Calculated properties

crystal; symmetry; system; functional; remark; result; observed
thallium bismuth selenide TlBiSe2; R-3m, #166; under biaxial strain of +2% in the (0001) plane; DFT (PBEsol); -; "energy relative to the unstrained cell 4.427 meV/atom; mean in-plane stress, positive in tension 1.265 GPa"; -
ilmenite-type MgSiO3; -; -; DFT (PBE); -; "density 3.679 g/cm³; mean distance to the nearest neighbour 1.830 Å; lattice constant a 4.783 Å; lattice constant c 13.72 Å; mean distance from the Si site to its 3 nearest neighbours 1.785 Å"; density = 3.795 g/cm³ (ilmenite structure, 298 K), a = 4.722, c = 13.56 Å (ilmenite, hexagonal setting, powder X-ray diffraction)
W2Mo2S5Se3; P3m1; -; r2SCAN+D3(BJ); -; "lattice constant a 3.215 Å; lattice constant c 25.27 Å; density 7.022 g/cm³; mean distance to the nearest neighbour 2.435 Å; shortest distance from S to its first shell of neighbours 2.403 Å; longest distance from S to its first shell of neighbours 2.415 Å"; -
gadolinium yttrium nitride GdYN2; P-6m2, #187; at a pressure of 10 GPa; DFT (PBEsol); -; "lattice constant a 3.921 Å; lattice constant c 4.816 Å; density 7.099 g/cm³; mean distance to the nearest neighbour 2.264 Å; shortest distance from N to its first shell of neighbours 2.264 Å; longest distance from N to its first shell of neighbours 2.408 Å"; -
MgZnSe2; R3m; -; DFT (PBEsol); -; volume 24.2 Å³/atom; -
ordered Cd0.25Zn0.75Te; Cm, #8; -; GLLB-SC; -; hole mass (harmonic mean over directions) 0.215 m_e; -
bismuth vanadium telluride BiVTe4; P2/m, #10; -; PBE+D3(BJ); -; mean distance from the Te site to its first shell of neighbours 2.701 Å; -
ordered Ge0.5Si0.5O2; Cmmm, #65; in the unit cell of SnSiO4; SevenNet-l3i5 (machine-learned potential); without LO-TO splitting; highest zone-center phonon 707 cm-1; -
barium bismuth antimonide Ba4BiSb; Cmmm, #65; -; MACE-MPA-0 (machine-learned potential); -; formation energy -0.81 eV/atom; -
BaSO4; Cmcm, #63; -; DFT (PBEsol); -; formation energy -2.36 eV/atom; BaSO4 (barite, Pnma): formation enthalpy = -1465 kJ/mol, or -2.531 eV/atom (298 K)
ZrGeO4; I-4m2, #119; at a pressure of 8 GPa; DFT (r2SCAN); -; calculated band gap 3.93 eV; -
ordered HgTe0.75Se0.25; P-43m, #215; -; PBE0; -; calculated smallest direct gap 0.772 eV; -
hafnium tungsten oxide HfWO4; Pc, #7; under biaxial strain of -0.5% in the (001) plane; DFT (PBE); -; volume 11.1 Å³/atom; -
calcium cobalt oxide CaCo2O4; Cmcm, #63; -; DFT-LDA; doubtful: it includes the strain energy of another functional's geometry; formation energy -1.88 eV/atom; -
Ba3Sc2O5F2; I4/mmm, #139; -; DFT (PBEsol); -; hole mass (harmonic mean over directions) 1.838 m_e; -
monoclinic InSe; C2/m, #12; at a pressure of 1.5 GPa; LAK; -; calculated smallest direct gap 1.683 eV; InSe (rhombohedral, R3m) at ambient pressure: smallest direct gap = 1.35 eV
lead silicide Pb11Si; P1, #1; -; PET-OMat-S (machine-learned potential); -; lowest optical phonon at the zone centre (negative if imaginary) 17.30 cm⁻¹; -
cubic Cs3AlF6; -; uniaxial strain ∥ [111]: +2%, transverse dimensions constant; DFT (PBE); -; calculated smallest direct gap 6.128 eV; -
NaCl-type CdSe; -; +3.6% strain applied along the [111] axis; SCAN; doubtful; density of states within about 0.2 eV of the Fermi level 0.091 states/eV per atom; -
lithium tantalum oxide LiTaO3; Cmcm, #63; -; GLLB-SC; -; calculated smallest direct gap 6.256 eV; LiTaO3 (R3c): smallest direct gap = 4.9 eV (298 K)
Al2B2N3Sb; Amm2, #38; at a pressure of 8 GPa; revPBE; -; density of states within about 0.2 eV of the Fermi level 0.161 states/eV per atom; -
CrMnSi2; P21; +1% uniaxial strain along [010]; DFT (PBE); -; calculated band gap 0.00 eV; -
lanthanum iridium silicide LaIr3Si2; P6/mmm, #191; in the unit cell of LaIr3Ge2; DFT (PBEsol); -; "mean distance to the nearest neighbour 2.627 Å; mean distance from the Si site to its 6 nearest neighbours 2.502 Å"; -
alpha-Ti; P63/mmc, #194; -; DFT (PBEsol); -; "density of states within about 0.2 eV of the Fermi level 1.065 states/eV per atom; mean Fermi velocity 2.760 10⁵ m/s"; -
AlP; R-3m; -; PBE+D3(BJ); -; "elastic constant C33 181.8 GPa; elastic constant C44 34.35 GPa"; -
ordered Ge0.5Sn0.5TaC; P3m1, #156; -; DFT (PBE); -; formation energy 0.38 eV/atom; -
2H-CuInO2; P63/mmc; -; vdW-DF-cx; -; volume 14.0 Å³/atom; CuInO2 (R-3m): volume = 13.60 Å³/atom (diffraction)
intermetallic PtAl4; I4/m, #87; -; WC; -; calculated band gap 0.00 eV; -
VZrC2; P4/mmm; -; DFT (PBE); -; "elastic constant C13 106.5 GPa; elastic constant C33 529.4 GPa; elastic constant C44 156.8 GPa; Drude plasma energy (mean over directions) 4.500 eV; Drude plasma energy (in the basal plane) 4.014 eV; Drude plasma energy (along c) 5.342 eV"; -
indium gallium nitride InGa2N3; P63mc, #186; +3% strain applied along the [11-20] axis; DFT (PBEsol); -; "energy relative to the unstrained cell 7.048 meV/atom; uniaxial stress, positive in tension 6.172 GPa"; -
W3NbSi8; P2/m; -; PET-OMAD-S (machine-learned potential); -; bulk modulus 201 GPa; -
intermetallic AlCu; Pm-3m, #221; P4/mmm before relaxation; WC; -; formation energy -0.18 eV/atom; AlCu (η2, C2/m): formation enthalpy = -0.207 eV/atom